DFT results

crystal; space group; system; experiment; theory; remark; result
tetragonal C2 Mg1; P4_2/mnm; -0.8% (110) biaxial strain; "unstrained C2 Mg1 (P42/mnm): a = 3.934, c = 5.021 Å (powder, diffraction); unstrained C2 Mg1 (tetragonal, P42/mnm): density = 2.1 g/cm³"; r2SCAN; -; "unit-cell edge length a 3.925 angstrom; lattice constant c 4.895 angstrom; density ρ 2.129 g/cc; mean nearest-neighbor separation 1.547 angstrom; min. C–1NN distance 1.243 angstrom; maximum first-shell bond length around carbon 1.245 angstrom"
rhombohedral Ca1 Mg1 O6 Pt2; R3; -; -; MACE-MPA-0+D3(BJ) (machine-learned potential); -; atomic volume 11.5 Å^3/atom
tetragonal Ba2 Lu2 O5; P4/mmm; at 4 GPa; -; MACE-MPA-0 (machine-learned potential); -; atomic volume 16.9 Å^3/atom
hexagonal Nb1 Pt1 Si1; P6_3mc; -; -; PBEsol; doubtful; mean free path of electrons at room temperature 1.836 nm